Computed values

Compound & Symmetry & Case & Method & Result & measured \\
\hline
germanium monophosphide & No. 166 & isolated sheet, 1L & HISS & computed smallest direct gap 3.314 eV & bulk GeP (C2/m): band gap = 0.9 eV \\
CoNiInSb & No. 51 & neutral Co-on-Sb antisite defect (CoSb), cell size N$_{atoms}$ = 32 & SOGGA11 & density of states within about 0.4 eV of the Fermi level 0.828 states/eV per atom; spin polarisation near the Fermi level -35.04 %; net spin moment of the cell 8.392 μB; largest spin moment on one atom 1.900 μB & - \\
Ti2PSe2 & R-3m & sheet, 3 layers & HISS & computed band gap 0.00 eV & - \\
diindium pentatelluride(II) & - & isolated sheet, 3 ML & rVV10 & mean distance to the nearest neighbour 2.870 Å; height between the outermost atoms 17.88 Å; mean spacing of the layers 6.802 Å & - \\